monoclinic Tl2Hg3Se4 (C2/c) by HSE06 => theoretical lowest direct bandgap 1.91 eV; vs measured: optical gap = 1.57 eV (at an unstated temperature)
AgZnGaSe3 (Cm) by HSE06 => theoretical lowest direct bandgap 1.10 eV, theoretical band gap including spin-orbit coupling 1.05 eV, crystal density 5.42 g/cm^3, formation energy ΔE_cp relative to the most competing phases 21 meV/atom
trigonal Ca2Ga2O2Se3 (P-3m1) by HSE06 => theoretical lowest direct bandgap 0.66 eV
rhombohedral NaSr3NbO6 (R-3c) by HSE06 => theoretical lowest direct bandgap 4.95 eV
tetragonal SrBiS2F (P4/nmm) by HSE06+D3 => theoretical lowest direct bandgap 1.16 eV, theoretical band gap including spin-orbit coupling 0.63 eV, crystal density 5.77 g/cm^3, formation energy ΔE_cp relative to the most competing phases 7 meV/atom; vs measured: optical gap = 1.07 eV (at an unstated temperature, by optical absorption, on a powder)
monoclinic CaLaCrMoO6 (Pc) by HSE06 => theoretical lowest direct bandgap 1.62 eV, crystal density 5.94 g/cm^3, formation energy ΔE_cp relative to the most competing phases 34 meV/atom
rhombohedral HoSbTe3 (R3m) by HSE06 (remark: 4f levels left out) => theoretical lowest direct bandgap 1.10 eV
scheelite-type LaAsO4 by HSE06 => theoretical lowest direct bandgap 6.28 eV
monoclinic Be2Ge2AsP3 (C2) by HSE06 => theoretical lowest direct bandgap 1.80 eV
Cu2B2Se3S (C2) by HSE06 => theoretical lowest direct bandgap 2.36 eV, theoretical band gap including spin-orbit coupling 2.34 eV
tetragonal CdGa2SnAs4 (I-42m) by r²SCAN+rVV10 => theoretical lowest direct bandgap 0.27 eV, theoretical band gap including spin-orbit coupling 0.17 eV
K2BaMg(PO4)2 (P-3m1) by HSE06 => theoretical lowest direct bandgap 7.42 eV, crystal density 3.83 g/cm^3, formation energy ΔE_cp relative to the most competing phases 19 meV/atom
cubic Cs2NaInF6 (Fm-3m) by r²SCAN0 => theoretical lowest direct bandgap 9.30 eV, crystal density 4.96 g/cm^3, formation energy ΔE_cp relative to the most competing phases -41 meV/atom; vs measured: density = 4.87 g/cm³ (K2NaCrF6 type, X-ray density)
cubic ordered In1.5Al0.5O3 (Ia-3) by HSE06 => theoretical lowest direct bandgap 3.28 eV, theoretical band gap including spin-orbit coupling 3.14 eV
triclinic Ca4ReN4 (P-1) by r2SCAN => theoretical lowest direct bandgap 0.31 eV, theoretical band gap including spin-orbit coupling 0.18 eV
Na3As-type Na3P by HSE06 => theoretical lowest direct bandgap 1.15 eV